Computed values

formula	space group	case	theory	remark	result	observed
BaAg2O2	I41/amd	-	HSE	-	lowest optical phonon at the zone centre (negative if imaginary) -31.27 cm⁻¹	-
TaWS3Te	P3m1, no. 156	+3% uniaxial strain along [1-100], other dimensions held	rVV10	-	calculated band gap 0.00 eV	-
MgAs2	I4_122, no. 98	-	GGA-PBEsol	-	mean electron effective mass 0.13 electron masses	-
Ca2AgO6I	R3, no. 146	+4.5% uniaxial strain along [1-100]	r²SCAN	doubtful: this method may have relaxed the cell to another structure than the given one	volume 14.1 Å³ per atom	-
ScIn3S6	R3	-	HSE	-	calculated band gap 2.33 eV	-
RuPt7	Fm-3m, no. 225	-	optB88-vdW	-	density of states within about 0.2 eV of the Fermi level 1.627 states/eV per atom	-
chalcopyrite CuAlS2	-	+3% uniaxial strain along [001]	PBEsol+D3(BJ)+U	-	volume 17.7 Å³ per atom	unstrained CuAlS2 (I-42d): volume = 18.38 Å³/atom (diffraction)
Sr2CaAl	P4mm, no. 99	-	r²SCAN	-	density of states within about 0.2 eV of the Fermi level 0.886 states/eV per atom	-
rhombohedral graphite (C)	R-3m, no. 166	+1% uniaxial strain along [11-20]	DFT-LDA	-	energy relative to the unstrained cell 2.574 meV/atom; uniaxial stress, positive in tension 10.38 GPa	-
Al3P2As	P3m1	-	GGA-PBEsol	-	bulk modulus 82 GPa	-
La2AsTe	P4/mmm	-	HSE	without LO-TO splitting	highest zone-center phonon frequency 174 cm⁻¹	-
BaSr2CaSeS3	Pm, no. 6	-	GGA-PBEsol	doubtful	mean electron effective mass 0.40 electron masses	-
Ti3SnO8	C222, no. 21	-	HSE	-	highest zone-centre vibration of the computed cell 833.8 cm⁻¹; energy of mixing from TiO2 and SnO2 in the I41/amd structure 21.83 meV/atom	-
RbMgAsCl6	P312, no. 149	-	HSE	-	formation energy -1.45 eV per atom	-
TiPdSi	P-62m	-	GGA-PBEsol	-	elastic constant C33 243.0 GPa; elastic constant C44 112.8 GPa; Poisson's ratio (Hill average) 0.291; longitudinal speed of sound in a polycrystal 6.559 km/s; transverse speed of sound in a polycrystal 3.563 km/s; elastic Debye temperature 485.4 K	-
TiSiO4	I-4, no. 82	-	HSE	-	volume 20.3 Å³ per atom	-
PdIn2	I4/mcm	+1.6% biaxial strain in the (100) plane, other dimensions held	r²SCAN	without LO-TO splitting	highest zone-center phonon frequency 180 cm⁻¹	-
Co2N	Pnnm	+0.8% biaxial strain in the (001) plane	GGA-PBEsol	-	lowest optical phonon at the zone centre (negative if imaginary) 104.8 cm⁻¹	-
ZrFe5O3	P31m, no. 157	on the lattice of ZrTi5O3	r²SCAN	-	density of states within about 0.2 eV of the Fermi level 0.476 states/eV per atom; spin polarisation near the Fermi level -77.72 %; largest spin moment on one atom 3.304 μB	-
Pb6CdSTe6	R3m, no. 160	-0.75% biaxial strain in the (0001) plane	r²SCAN	-	lowest optical phonon at the zone centre (negative if imaginary) 19.81 cm⁻¹	-
Si	-	-	rSCAN	-	volume 20.1 Å³ per atom	volume = 20.02 Å³/atom (diffraction)
BeAl2Se4	I-4, no. 82	-	PET-OMat-S (machine-learned potential)	-	elastic constant C44 37.53 GPa; highest zone-centre vibration of the computed cell 487.2 cm⁻¹; Poisson's ratio (Hill average) 0.238; longitudinal speed of sound in a polycrystal 4.571 km/s; transverse speed of sound in a polycrystal 2.681 km/s; elastic Debye temperature 312.0 K	-
Ta2GeP	Pc	-	MACE-MPA-0 (machine-learned potential)	-	bulk modulus 176 GPa	-
K3Lu3SeS5	P31m, no. 157	-	PET-MAD-S 1.6 (machine-learned potential)	-	bulk modulus 46 GPa	-